Computed values

Task: estimate the PBEsol+D3(BJ) result for SrZn$_{2}$P$_{2}$ in P$\bar{3}$m1, no. 164 (remark: doubtful: it includes the strain energy of another functional's geometry).
Answer: ΔH$_{f}$ -0.70 eV atom⁻¹

Q: What does DFT-PBEsol give for ReRhCoSi in F$\bar{4}$3m, no. 216 (lattice parameters set to MnRhCoSi values) (remark: without LO-TO splitting)?
A: The maximum zone-center phonon frequency (no LO-TO splitting) is 277 cm-1.

Measurements on unstrained SiO2 (P42/mnm) find an optical gap of 8.75 eV (single crystal, 290 K, optical absorption threshold).
Q: What does B3LYP give for coesite (SiO$_{2}$) (under biaxial strain of -0.5% in the (010) plane)?
A: The computed direct band gap is 8.299 eV.

Q: What does LAK give for Ca$_{2}$HgZnS$_{4}$ in R3m, no. 160 (remark: doubtful: it includes the strain energy of another functional's geometry)?
A: The ΔH$_{f}$ is -1.31 eV atom⁻¹.

Q: What does DFT-HSE06 give for ZnCd$_{2}$C$_{3}$N$_{6}$ in C2/m, no. 12 (remark: doubtful: it includes the strain energy of another functional's geometry)?
A: The energy relative to the composition-weighted average of CdCN$_{2}$ and ZnCN$_{2}$ in their R$\bar{3}$m forms is 8.169 meV atom⁻¹.

Q: What does DFT-r2SCAN give for ScInAl2N4 in P2/m (at 4 GPa)?
A: The atomic volume is 10.0 Å³ per atom.

Task: estimate the DFT-PBEsol result for Be$_{3}$HgS$_{4}$ in P$\bar{4}$3m, no. 215.
Answer: static dielectric constant 9.8

Task: estimate the optPBE-vdW result for CaF2-type NiSi$_{2}$ (under biaxial strain of +0.75% in the (110) plane).
Answer: mean density of states in a window of roughly ±0.2 eV centred on E$_{F}$ 0.309 states/eV per atom, average electron speed at the Fermi level 7.010 10⁵ m/s, strain energy per atom 0.776 meV atom⁻¹ and average in-plane normal stress (+ tensile, − compressive) 1.381 GPa

Task: estimate the DFT-HSE06 result for TaPdAl in I4mm, no. 107.
Answer: computed band-gap energy 0.00 eV

Q: What does DFT-r2SCAN give for Li$_{4}$CdN$_{2}$ in R$\bar{3}$m, no. 166?
A: The hole effective mass (harmonic mean over directions) is 1.211 m₀.

Q: What does PET-OMAD-S (machine-learned potential) give for La$_{4}$CuZn in P4/mmm, no. 123 (remark: doubtful: it relaxed to a cell whose proportions differ from the given one's by over 8%; without LO-TO splitting)?
A: The maximum zone-center phonon frequency (no LO-TO splitting) is 133 cm-1.

Task: estimate the MACE-MPA-0 (machine-learned potential) result for CaBi$_{2}$HfO$_{6}$ in R3, no. 146 (under biaxial strain of -3.6% in the (0001) plane) (remark: without LO-TO splitting).
Answer: maximum zone-center phonon frequency (no LO-TO splitting) 645 cm-1

Q: What does DFT (LDA) give for AlHfZn4 in P6/mmm?
A: The mean density of states in a window of roughly ±0.2 eV centred on E$_{F}$ is 0.256 states/eV per atom.

Task: estimate the DFT-HSE06 result for KCuO in I4/mmm, no. 139 (remark: without LO-TO splitting).
Answer: maximum zone-center phonon frequency (no LO-TO splitting) 599 cm-1

Q: What does DFT-PBEsol give for LaAgMg$_{5}$ in P4/mmm, no. 123?
A: The Θ$_{D}$ (elastic) is 248.0 K.

Task: estimate the DFT-HSE06 result for Ti5Ni3 in P4/mmm.
Answer: lowest optical phonon frequency at Γ (imaginary shown as negative) 69.00 cm-1

Q: What does DFT-PBEsol give for RaTiO$_{3}$ in Pm$\bar{3}$m, no. 221 (lattice parameters set to RaHfO$_{3}$ values)?
A: The lowest optical phonon frequency at Γ (imaginary shown as negative) is -408.5 cm-1, the direction-averaged optical dielectric constant is 7.252, the zero-frequency electronic refractive index (directional average) is 2.693 and the extraordinary minus ordinary refractive index is 0.000.

Q: What does DFT-r2SCAN give for Zn6SeO5 in P31m?
A: The atomic volume is 13.2 Å³ per atom.

Task: estimate the rVV10 result for In4TeSe2S in Cm (-4.5% biaxial strain in the (100) plane).
Answer: strain energy per atom 29.36 meV atom⁻¹ and average in-plane normal stress (+ tensile, − compressive) -3.575 GPa

Q: What does DFT-PBEsol give for Ta$_{2}$W$_{2}$Mo in I4mm, no. 107?
A: The bulk modulus is 269 GPa.

Q: What does r2SCAN+SOC give for In$_{2}$NP in P3m1, no. 156?
A: The atomic volume is 20.3 Å³ per atom.

Task: estimate the DFT-PBEsol result for CrP$_{4}$ in Immm, no. 71.
Answer: atomic volume 15.9 Å³ per atom

Q: What does DFT-r2SCAN give for KB$_{2}$SbO$_{6}$ in R$\bar{3}$, no. 148?
A: The electron effective mass m* is 0.81 m₀.

Q: What does TASK give for Si$_{3}$GeSn$_{2}$ in I$\bar{4}$m2, no. 119?
A: The computed band-gap energy is 0.84 eV.

Q: What does DFT-PBEsol give for Sc$_{2}$AlN$_{3}$ in P2$_{1}$/m, no. 11?
A: The bulk modulus is 222 GPa.

Task: estimate the DFT-PBEsol result for Sr$_{2}$PdIn$_{3}$ in Cm, no. 8.
Answer: mean density of states in a window of roughly ±0.2 eV centred on E$_{F}$ 0.394 states/eV per atom, arithmetic mean of the Voigt and Reuss shear moduli 21.97 GPa, Young's modulus (Voigt–Reuss–Hill average) 57.14 GPa, unscreened plasma energy averaged over polarisation directions 3.264 eV, direction-averaged ρλ 27.68 10⁻¹⁶ Ω m² and ν$_{H}$ 0.300

Task: estimate the PET-MAD-S 1.6 (machine-learned potential) result for TiV2Si2 in P4/mbm.
Answer: bulk modulus 160 GPa

Task: estimate the mBEEF result for Y$_{2}$TeH$_{4}$ in R$\bar{3}$m, no. 166 (remark: doubtful).
Answer: electron effective mass m* 0.64 m₀

Q: What does DFT-PBEsol give for TaNbAs$_{4}$ in Cm, no. 8 (uniaxial [001] strain of +1.5%)?
A: The atomic volume is 17.8 Å³ per atom.

Task: estimate the DFT-HSE06 result for KTlSr2Br6 in R3 (remark: without LO-TO splitting).
Answer: maximum zone-center phonon frequency (no LO-TO splitting) 140 cm-1

Task: estimate the r2SCAN+D3(BJ) result for Sn$_{3}$GeS$_{2}$Se$_{6}$ in P3m1, no. 156 (uniaxial [1$\bar{1}$00] strain of +2.4%) (remark: without LO-TO splitting).
Answer: maximum zone-center phonon frequency (no LO-TO splitting) 326 cm-1

Q: What does r2SCAN+D3(BJ) give for Zn$_{2}$SeS in P$\bar{4}$m2, no. 115 (2/2 superlattice)?
A: The atomic volume is 20.8 Å³ per atom.